CaMg4Pd2 (P42/mnm) by MACE-MPA-0 (machine-learned potential) => V/N 21.5 A^3/atom
rock-salt TiN (Fm-3m), Li_{Ti} center, 1 out of 16 by r²SCAN+rVV10 => substitutional energy 1.49 eV
NbPd2 (Immm), In_{Pd} center, 1 out of 18 by OFR2 => D(E) averaged from about 0.4 eV below to about 0.4 eV above EF 0.605 states/eV per atom
Li2MgZrS4 (P2/m) by DFT-PBEsol => V/N 17.3 A^3/atom
Hf2TiNbSi8 (C222), Hf_{Si}^{×} center (next to 3 Hf, 1 Nb, 9 Si and 1 Ti), supercell size: 36 atoms by optPBE-vdW => D(E) averaged from about 0.4 eV below to about 0.4 eV above EF 0.349 states/eV per atom
CsSnBiI5Br (Cc) by DFT (r2SCAN) (remark: doubtful: it includes the strain energy of another functional's geometry) => enthalpy of mixing ΔH_mix from the P-31c end members CsSnBiBr6 and CsSnBiI6 -0.529 meV/atom
KAuS3 (C2/c), (001) surface, 10.3 Å film by DFT (r2SCAN) => computed direct gap Eg,dir 2.302 eV
Rb2PdCl4F2 (C2/m), Ba_{Rb} center, 1 out of 8 by r²SCAN+D3(BJ) (remark: doubtful: the moment doesn't fit the electron count, so bands are partly filled on this k-mesh) => computed largest gap near EF 1.386 eV, computed occupied-unoccupied gap 0.000 eV
chalcopyrite CuGaTe2, As_{Ga} center, 1 out of 8 by MACE-MPA-0 (machine-learned potential) => substitutional energy 1.58 eV
Na3SmBr6 (R-3), (11-20) surface, 7.4 Å film by DFT-PBEsol => E_vac − EF 6.06 eV
Mg2C3 (Pnnm), Li substituting for Mg, 1 in 16 by TM (remark: doubtful: the moment doesn't fit the electron count, so bands are partly filled on this k-mesh) => total magnetization of the cell 0.777 Bohr magnetons, maximum site-projected spin moment 0.062 Bohr magnetons
MgCoPd6 (P4/mmm), Ni_{Pd} center (next to 4 Mg and 8 Pd), 1 out of 24 by BEEF-vdW => D(E) averaged from about 0.4 eV below to about 0.4 eV above EF 1.061 states/eV per atom, spin polarisation in the vicinity of the Fermi level -39.03 %, total magnetization of the cell 13.04 Bohr magnetons, maximum site-projected spin moment 2.005 Bohr magnetons
Sc4Pd2AuIn (R-3m) by MACE-MPA-0 (machine-learned potential) => bulk modulus K 79 GPa
Hf3ZrSe3Te5 (P3m1), Bi_{Te} center (site 1 of 5), 1 out of 20 by DFT (r2SCAN) => D(E) averaged from about 0.4 eV below to about 0.4 eV above EF 0.181 states/eV per atom
YSc6InN8 (C2/m), neutral In-on-Sc antisite (site 1 of 3), 32-atom cell by DFT (r2SCAN) => mean radial displacement of the defect's first coordination shell (positive outward) 0.066 angstrom, largest atomic shift in the host crystal 0.092 angstrom
SrAuP (100) (I41md), 8.5 Å thick by SG4 (remark: doubtful: it includes the strain energy of another functional's geometry) => γ_surf 0.92 J m-2
V2SeS (Pmc21) by DFT (r2SCAN) => average bond length from Se to its 6 closest atoms 2.529 angstrom
Ca2AuGe2 (010) (C2/m), 4.4 Å thick by optB88-vdW => D(E) averaged from about 0.2 eV below to about 0.2 eV above EF 0.628 states/eV per atom
Ca3STe2 (P-3m1), Ca_{i}^{×} center, 24-atom cell, chemical potentials of the pure elements by DFT (r2SCAN) => formation energy 3.49 eV
CaAgPb2 (P4/nmm) by DFT-PBEsol => D(E) averaged from about 0.4 eV below to about 0.4 eV above EF 0.469 states/eV per atom
weberite-type Ag2Te2O7 by DFT (r2SCAN) => lattice parameter a 7.300 angstrom, lattice parameter b 10.23 angstrom, c lattice constant 7.577 angstrom [measured: a = 7.266, b = 10.143, c = 7.602 Å (on the paper's own axes)]
Nb2VMo (Fm-3m) by DFT (r2SCAN) => lattice parameter a 6.375 angstrom, ρ_calc 8.528 g cm⁻³, average nearest-neighbor distance 2.761 angstrom, shortest interatomic distance d_min 2.761 angstrom
NiB2SiO6 (R-3), Fe_{Ni} center, 1 out of 7 by GAM => computed largest gap near EF 1.340 eV, computed occupied-unoccupied gap 0.000 eV
W2MoGe3Si3 (I4mm), (110) surface, 6.9 Å film by PET-OMAD-S (machine-learned potential) => γ_surf 1.94 J m-2